Calculated properties

With r2SCAN+rVV10, we obtain for cubic Rb2S a volume of 38 Å³/atom. Measurements on it find a volume of 37.31 Å³/atom (diffraction).
Calculations on alpha-Zr with RPBE yield a volume of 24 Å³/atom. In experiments on it, the volume is 23.28 Å³/atom (diffraction).